PET-OMAD-S (machine-learned potential) run on NbMo8 in I4/mmm finished: volume = 15.5 Å^3/atom
PBEsol run on Sr3Zn6Al3SiGe2 in C2 finished: volume = 19.5 Å^3/atom
PBEsol run on DyTi2In4 in I4/mmm finished: volume = 21.3 Å^3/atom
GFN1-xTB (tight binding) run on In6P4SbAs in Pm, monoclinic finished: volume = 27.9 Å^3/atom
HSE06 run on Zr12C6AsP2Se3 in P-62m finished: volume = 16.0 Å^3/atom
vdW-DF3-opt1 run on Cs2AgPbCl6 in Fm-3m, cubic finished: volume = 29.7 Å^3/atom
PBEsol run on YNi3Si2 in P6/mmm, hexagonal finished: volume = 13.5 Å^3/atom
PET-OMat-S (machine-learned potential) run on BaPtIn2 in Cmcm, orthorhombic finished: volume = 27.8 Å^3/atom
r2SCAN run on Ta2Se3 in P21/m, monoclinic finished: volume = 20.3 Å^3/atom
SevenNet-0 (machine-learned potential) run on Ba4MgZn3Ge4 in Imm2, orthorhombic finished: volume = 29.2 Å^3/atom
r2SCAN run on ScHfZr2Ti4 in Amm2, orthorhombic finished: volume = 20.3 Å^3/atom
HSE06 run on Pb2FeNbO6 in Fm-3m, cubic finished: volume = 12.7 Å^3/atom
Hartree-Fock run on NaAg3ZrSe2S2 in Cmm2 finished: volume = 34.0 Å^3/atom
HSE06 run on rutile tin dioxide in P42/mnm, tetragonal finished: volume = 12.1 Å^3/atom [experimental value: volume = 11.97 Å³/atom (diffraction)]
PET-MAD-S 1.6 (machine-learned potential) run on RaAs2O6 in P-31m finished: volume = 14.0 Å^3/atom
SevenNet-l3i5 (machine-learned potential) run on FeCo6Ga3 in P21/m finished: volume = 11.8 Å^3/atom